Simulation summary

Si5CGe4 in #119 / HSE03 (remark: without LO-TO splitting) / ω_max(Γ): 572 cm-1
HfTa2CN2 in #71 / DFT-PBEsol (remark: without LO-TO splitting) / ω_max(Γ): 716 cm-1
CO2 in #62 / PET-OMAD-S+D3(BJ) (machine-learned potential) (remark: without LO-TO splitting) / ω_max(Γ): 2386 cm-1 [measured: CO2 (alpha-CO2 (cubic), Pa-3): highest zone-centre phonon 2344 cm⁻¹ (film, 65 K, infrared transmission spectroscopy)]
NiSc in #63 / DFT-HSE06 (remark: without LO-TO splitting) / ω_max(Γ): 245 cm-1
NbPt2Zn3 in P4/mmm / DFT-PBEsol (remark: without LO-TO splitting) / ω_max(Γ): 235 cm-1
InBiTa2O8 in #2, biaxially strained by -1.6% in the (001) plane / DFT-PBEsol (remark: without LO-TO splitting) / ω_max(Γ): 854 cm-1
TaNb2Te6H3 in #8 / r²SCAN+D3(BJ) (remark: without LO-TO splitting) / ω_max(Γ): 991 cm-1
Sc3Ni2Zn in #123, biaxially strained by +1.2% in the (100) plane / PET-OMat-S (machine-learned potential) (remark: without LO-TO splitting) / ω_max(Γ): 249 cm-1
Mg2SiO4 in #36, biaxially strained by +2.4% in the (001) plane / DFT-r2SCAN (remark: without LO-TO splitting) / ω_max(Γ): 899 cm-1 [measured: unstrained Mg2SiO4 (spinel, Fd-3m): highest zone-centre phonon 837 cm⁻¹ (powder, micro-Raman)]
GaAl2NP2 in #156, biaxially strained by +1% in the (0001) plane / DFT-PBEsol (remark: without LO-TO splitting) / ω_max(Γ): 571 cm-1
CuCdGaS3 in #8 / DFT (LDA) (remark: without LO-TO splitting) / ω_max(Γ): 383 cm-1
CsAgSe in #194 / DFT (LDA) (remark: without LO-TO splitting) / ω_max(Γ): 175 cm-1